Simulation summary

* γ-TiAl (space group P4/mmm), -2% uniaxial strain along [100]: MACE-MPA-0 (machine-learned potential) E_strain 3.540 meV per atom, uniaxial tensile stress (negative in compression) -3.557 GPa
* CuP2 (space group P2_1/c), uniaxially strained by +0.8% along [010]: PET-OMAD-S+D3(BJ) (machine-learned potential) volume per atom 15.0 Å³ per atom [expt.: unstrained CuP2 (P21/c): volume 16.14 Å³/atom (diffraction)]
* MgCo6Ge6 (space group P6/mmm): DFT (LDA) mean density of states in a window of roughly ±0.4 eV centred on E_F 0.638 states/eV per atom
* ZrSnS4 (space group P2/m), uniaxially strained by -2% along [001]: DFT (LDA) E_strain 2.841 meV per atom, uniaxial tensile stress (negative in compression) -1.974 GPa